Calculated properties

Calculations on a neutral vacant arsenic site (7-fold site) in As4 Ca3 In2 [Pnnm, orthorhombic] (36 atoms per supercell, pure elements as reference) with PBEsol (remark: doubtful) yield a formation energy of 1.79 eV.

With PBEsol, we obtain for a hafnium-on-yttrium substitution (site 2 of 3) in O6 Sc1 Y3 [R3, rhombohedral] (sublattice concentration 1/9) a cell parameter a of 5.617 Å, a unit cell dimension c of 14.57 Å, an average of the 6 shortest interatomic distances from the doping site of 2.115 Å and a ΔV_atom/V_atom of -1.463 %.

Measurements on SiP2O7 (P63) find a volume of 11.48 Å³/atom (diffraction). With MACE-MPA-0 (machine-learned potential), we obtain for SiP2O7 [P21/c] a V/N of 9.8 Å^3/atom.

Calculations on the (10-10) Ge1 Ru1 Sc1 surface [P-62m, hexagonal] (thickness t = 11.9 Å) with PBEsol yield a density of states N(E) averaged over approximately E_F ± 0.2 eV of 0.581 states/eV per atom.

Calculations on a sheet of TiBr3 [R-3] (2 layers) with PBE+D3(BJ) yield a net magnetic moment μ of 0.25 Bohr magnetons per atom.

Calculations on a boron-on-carbon substitution in C1 N1 Zr2 [R-3m, rhombohedral] (25% B-doped) with PBEsol yield a density of states N(E) averaged over approximately E_F ± 0.4 eV of 0.252 states/eV per atom.

With LDA, we obtain for a neutral Sn-on-Te antisite (site 2 of 2) in Sn2S2TeSe [P3m1] (36-atom cell, from the pure elements) (remark: doubtful: it includes the strain energy of another functional's geometry) a formation energy of -0.10 eV.

Calculations on a boron-on-silicon substitution in Se2 Si1 [Ibam, orthorhombic] (8.33% B-doped) with PBE+D3(BJ) (remark: doubtful: the moment doesn't fit the electron count, so bands are partly filled on this k-mesh) yield a total spin moment m_s of the cell of 0.878 μB and a largest on-site spin moment of 0.072 μB.

With r2SCAN+rVV10, we obtain for a sheet of InGa5Te6 [Cm] (1 layer) a valence band maximum below the vacuum level of 5.53 eV.

Calculations on the (11-20) Al1 C1 Si1 Ta1 surface [R3m, rhombohedral] (thickness t = 6.1 Å) with PBE yield a specific surface energy of 1.82 J/m^2.

With LDA, we obtain for the (010) surface of CoNiGe2 [Pmc21] (11.7 Å film) a vacuum work function of 4.47 eV.

In the lab, Ba1 S1 (cubic, Fm-3m) shows an electron affinity of 0.84 eV (800 K). With r2SCAN, we obtain for the (11-20) Ba1 S1 surface [P6_3/mmc, hexagonal] (thickness t = 8.7 Å) an electron affinity (EA) of 1.73 eV.

Calculations on the (110) CsCl-type LiAg surface [Pm-3m, cubic] (thickness t = 11.1 Å) with SevenNet-0 (machine-learned potential) yield a specific surface energy of 0.53 J/m^2.

With r2SCAN, we obtain for Al2 As1 N1 [Cm, monoclinic] a cell parameter a of 12.89 Å, a lattice constant b of 3.559 Å and a unit cell dimension c of 6.118 Å.

Calculations on a chlorine-on-selenium substitution in Mn1 Se1 [C2/m, monoclinic] ((11-20)-oriented, in-plane biaxial strain of +2%, 1 of 18 sites doped) with r2SCAN (remark: doubtful: it includes the strain energy of another functional's geometry) yield a substitution energy E_sub of 0.74 eV.

Calculations on the (11-20) surface of Zn5S2Te3 [R3m] (6.1 Å film) with PBEsol yield a specific surface energy of 0.32 J/m^2.

With MACE-MPA-0 (machine-learned potential), we obtain for In2 N3 Sc1 [Cc, monoclinic] a V/N of 15.6 Å^3/atom.

With PBEsol, we obtain for the (11-20) 2H-CuAlO2 surface [P6_3/mmc, hexagonal] (thickness t = 7.1 Å) a valence band maximum below the vacuum level of 4.71 eV.

Experiment gives bulk Se1 Zn1 (F-43m) a band gap of 2.7 eV (bulk). With HSE06, we obtain for the (110) Se1 Zn1 surface (thickness t = 11.8 Å) a calculated direct band gap of 3.015 eV.

With PET-MAD-S 1.6 (machine-learned potential), we obtain for Al1 As5 Ga3 In1 [Imm2, orthorhombic] a Debye temperature Θ_D from the average sound velocity of 310.5 K.

With PBE, we obtain for Mg4 S3 Te1 [Amm2, orthorhombic] a CBM effective mass of 0.26 m_0.

With SCAN, we obtain for a (100)-oriented slab of Cl4 H2 Mg3 (slab thickness of about 7 Å, indexed in the ordered cell, Cl atoms nearest the surface replaced with I) an electron affinity (EA) of 3.03 eV.

With PBE, we obtain for the (100) Bi2 O1 Sr4 surface [I4/mmm, tetragonal] (thickness t = 12.6 Å) a specific surface energy of 0.70 J/m^2.

With PBE, we obtain for Hf3 O8 Zr1 [P2_1, monoclinic] (remark: doubtful: it includes the strain energy of another functional's geometry) an E_f of -3.56 eV/atom.